Computed values

According to LDA, AuCu2Zn (space group No. 123) has a density of electronic states g(E) within roughly 0.2 eV on either side of the Fermi level of 0.306 states/eV per atom and a Fermi velocity averaged over the Fermi surface of 9.071 10⁵ m/s. At the r²SCAN level, L10 FePt (space group No. 123) (remark: without LO-TO splitting) shows an ω_max(Γ) of 240 cm-1. At the HSE06 level, Co2Ir2Sb4TeSe3 (space group No. 1) shows an E_f of -0.44 eV/atom. According to rMS-RPBEl, RbFeO3 (space group R-3m) has a density of electronic states g(E) within roughly 0.4 eV on either side of the Fermi level of 0.359 states/eV per atom. According to mBEEF, RbScC2S5O (space group No. 1) (remark: doubtful: it includes the strain energy of another functional's geometry) has an E_f of -0.86 eV/atom. At the PET-OMat-S+D3(BJ) (machine-learned potential) level, ClF (space group P21/c) (remark: doubtful: it relaxed to a cell whose proportions differ from the given one's by over 8%) shows a volume of 19.4 Å³ per atom. At the r²SCAN level, SrCaHgF6 (space group No. 44) shows an E_f of -3.36 eV/atom. At the HSE06 level, YCuSi (space group No. 129) shows a bulk modulus K of 96 GPa. At the r²SCAN level, MgTaIr2 (space group No. 123) shows a density of electronic states g(E) within roughly 0.2 eV on either side of the Fermi level of 0.513 states/eV per atom and a Fermi velocity averaged over the Fermi surface of 6.127 10⁵ m/s. At the PET-MAD-S 1.6 (machine-learned potential) level, K5NCl2 (space group R-3m) shows an E_f of -0.92 eV/atom. At the PBEsol level, ZnSc2SSe3 (space group No. 1) shows a volume of 26.2 Å³ per atom. At the r²SCAN level, Mg3HgO4 (space group No. 187) shows an E_f of -2.14 eV/atom. According to PBEsol, B2Al3N3P2 (space group No. 160) has a volume of 11.2 Å³ per atom. At the PBEsol+DMFT level, Fe4ZrSi3 (space group P4/mmm) shows a largest long-lived d-shell local moment in the paramagnetic state of 0.126 Bohr magnetons, a maximum short-time (τ = 0) d-shell moment of 1.614 Bohr magnetons and an effective mass enhancement of 1.365. At the HISS+SOC level, BaZnOSe (space group No. 156) shows a computed direct band gap of 3.312 eV, a G_H of 24.74 GPa, a polycrystalline Young's modulus (Hill) of 65.13 GPa, an elastic stiffness constant C11 of 103.7 GPa, an elastic stiffness constant C12 of 47.03 GPa and an elastic stiffness constant C13 of 39.14 GPa. According to r²SCAN+D3(BJ)-ATM, Ba2ScAgO4 (space group No. 123) has an E_f of -2.75 eV/atom. According to r²SCAN+rVV10, Ta3NbCo4Ge4 (space group No. 215) (+1% [110] uniaxial strain) has a computed direct band gap of 1.699 eV. At the HSE06 level, Cd3HgZn2Te6 (space group Cm) (+2% biaxial strain in the (100) plane) shows a volume of 33.6 Å³ per atom. At the WC level, Zr4RhCu (space group Cmmm) shows an E_f of -0.36 eV/atom. According to HSE06, L12 CrPt3 (space group No. 221) (ε_biax = -0.75% in the (001) plane) has a computed band gap of 0.00 eV. At the HSE06+D3(BJ) level, Mo3S3Se2Te (space group No. 8) (ε_biax = -1.5% in the (001) plane) shows a volume of 18.1 Å³ per atom. At the PBEsol level, VFe4Pd (space group No. 216) (remark: doubtful) shows a bulk modulus K of 203 GPa. At the PBEsol level, In4GaP4Sb (space group Imm2) shows an E_f of -0.17 eV/atom. According to r²SCAN, CsKH2O2 (space group P1) has an ω_max(Γ) of the simulation cell of 3597 cm-1. At the rMS-RPBEl level, Al2O3 (space group No. 160) (ε_biax = +2.4% in the (10-10) plane) shows a volume of 9.6 Å³ per atom. In experiments on unstrained Al2O3 (R-3c), the volume is 8.50 Å³/atom (diffraction). At the HLE17 level, Ti2AlN (space group P63/mmc) (+2% uniaxial strain along [1-100]) shows a density of electronic states g(E) within roughly 0.2 eV on either side of the Fermi level of 0.534 states/eV per atom. At the rMS-RPBEl level, Co2Sn2Ge (space group No. 164) shows a density of electronic states g(E) within roughly 0.2 eV on either side of the Fermi level of 0.595 states/eV per atom. At the SevenNet-l3i5 (machine-learned potential) level, Mg3Ir2Ag (space group No. 123) shows an E_f of -0.30 eV/atom. According to HSE06, Ag2ZnSiSe3S (space group P1) (remark: doubtful) has a directionally averaged hole effective mass (harmonic mean) of 0.837 m_e. According to AFQMC, GaAlBN3 (space group Imm2) has an atomization energy per atom of 5.415 eV/atom. At the r²SCAN level, B3N2As (space group I-4m2) (+2.25% uniaxial strain along [110]) shows a lowest optical-branch frequency at the BZ center (negative for an imaginary mode) of 272.4 cm-1, an isotropic average of the lattice thermal conductivity tensor at 300 K of 72.01 W m⁻¹ K⁻¹ and an average lattice thermal conductivity of the isotopically pure crystal at 300 K of 74.58 W m⁻¹ K⁻¹. According to PBEsol, MoRu2IrAl2 (space group I4mm) has a volume of 13.6 Å³ per atom.